We ran DFT-HSE06 on Ru2CoPt4Ag [P4/mmm] and found that its net spin moment is 1.15 μB per atom. In experiments on Li2O (Fm-3m), the formation enthalpy is -598 kJ/mol (298 K, Kubaschewski thermochemical tables). When Li₂O [P4₂/mnm, No. 136] is calculated with DFT-PBEsol, the formation energy per atom is -1.83 eV atom⁻¹. We ran revTPSS on Ga4Al3Sb3As4 [Imm2] and found that its directionally averaged hole effective mass (harmonic mean) is 0.123 m0. We ran DFT-PBEsol on TaTi₂Si₃C₆ [P3m1, No. 156] and found that its formation energy per atom is -0.02 eV atom⁻¹.